LDA gives KRbCl₂ (P4/mmm) a cell parameter a of 4.405 Å, a cell length c of 6.229 Å, a ρ_calc of 2.685 g/cm³, a mean NN distance of 3.115 Å and a minimum atomic pair distance r_min of 3.115 Å. Measurements on K0.5Rb0.5Cl (alloy, rock salt, Fm-3m) find a density of 2.434 g/cm³ (300 K, X-ray density).
r²SCAN predicts that the AlGa₃N₃P (010) surface (Cm) (6.7 Å film) has a calculated band gap Eg of 2.0 eV.
LDA predicts that Mo substituting for Zr in Hf2ZrCN2 (I4/mmm) (1 in 5) (remark: doubtful: it includes the strain energy of another functional's geometry) has a substitutional energy of 2.2 eV.
HSE06@PBE predicts that a (110) film of CdS (about 10 Å thick, with O for the outermost S) has a CBM depth below vacuum of 4.5 eV.
TPSS predicts that the AlBN₂ (010) surface (Pmc2₁) (20.1 Å film) has a CBM depth below vacuum of 3.0 eV.
rVV10 gives the (11-20) surface of In2CS (P3m1) (7.6 Å film) (remark: doubtful: it includes the strain energy of another functional's geometry) a surface energy per unit area of 0.9 J m-2.
r²SCAN gives the (100) surface of LiFeAs (P4/nmm) (3.8 Å film) (remark: doubtful: it includes the strain energy of another functional's geometry) a surface energy per unit area of 0.9 J m-2.
rev-vdW-DF2 gives AgP₂VSe₆ (C2) a net spin moment of 0.2 μB/atom. Experiment gives AgP2VSe6 (C2) a saturation moment per atom of 0.15 μB (isothermal magnetization).
SevenNet-l3i5+D3(BJ) (machine-learned potential) predicts that KCsSBr₃I₃ (R3m) has a formation energy from the elements of -1.0 eV atom⁻¹.
GGA-PBE gives Ga₂In₂AlP₃As₂ (Cm) a reciprocal of the direction-averaged inverse hole effective mass of 0.138 m_0 and a mixing enthalpy with respect to Cm In₃Ga₂P₃As₂ and Cm Al₃Ga₂P₃As₂ of 5.398 meV atom⁻¹.
r²SCAN predicts that CoTi₃ (Pm-3m) has a calculated band gap Eg of 0.0 eV. Measurements on CoTi3 (phase not stated) find a band gap of 0 eV (a metal, no gap).
rSCAN gives a 2D slab of ε-indium monoselenide (1 layer) a reciprocal of the direction-averaged inverse hole effective mass of 3.456 m_0.